Computed values

Formula  Space group  Theory  Remark  Volume [Å³/atom]  expt.
Cu2ZnSiSe4  P1  hybrid DFT (HSE06)  -  22  -
Pd₄Pt₂AlIn  I4/mmm  SevenNet-0 (machine-learned potential)  -  16  -
Zr2Ni2Au  P4/mbm  DFT (PBEsol)  -  16  -
TiMo₂Ge₆  C222  DFT (r2SCAN)  -  15  -
ordered InSe₀.₅S₀.₅  Pmn2₁  DFT (r2SCAN)  -  26  -
Au₆Ag₂Ge  Cmmm  DFT (r2SCAN)  -  18  -
Ta₃NbRu₅Co  Cm  PET-OMat-S (machine-learned potential)  -  15  -
MgHgZnS₃  Imm2  hybrid DFT (HSE06)  -  23  -
Ti2Sn  Pnma  DFT (PBEsol)  -  18  Ti2Sn (P63/mmc): volume 17.81 Å³/atom (diffraction)
La₄Sn₂O  I4/mmm  r2SCAN+D3(BJ)-ATM  -  30  -
Cs₆RbKAu₄P₄  Cm  hybrid DFT (HSE06)  -  35  -
Ba₆ScPbO₂  Fm3̄m  DFT (PBEsol)  -  32  -
AlInGa₆Te₄Se₄  P1  rev-vdW-DF2  -  29  -
In₃Ga₂AlN₃As₃  Cm  DFT (r2SCAN)  -  19  -
Au₄Ag₃CdIn  Cm  hybrid DFT (HSE06)  -  18  -
kotulskite (PdTe)  -  DFT (PBEsol)  -  21  volume 21.17 Å³/atom (diffraction)
NbV₂W₉  Immm  r2SCAN+SOC  -  16  -
NaLiCa2In2F12  P3  hybrid DFT (HSE06)  -  11  -
NaBa₄Ta₃O₁₂  Im3̄m  DFT (PBEsol)  -  14  -
Mg2HgZnS4  I-42m  WC  -  22  -
B₄AlSbP₂As₂  Imm2  DFT (PBEsol)  -  15  -
Ni₂AuSn₄  R3̄m  SevenNet-0 (machine-learned potential)  -  20  -
KAlSTe  I2₁2₁2₁  PBEsol+D3(BJ)  doubtful: it relaxed to a cell whose proportions differ from the given one's by over 8%  29  -
Sr5Ta4O15  P-3m1  DFT (r2SCAN)  -  13  -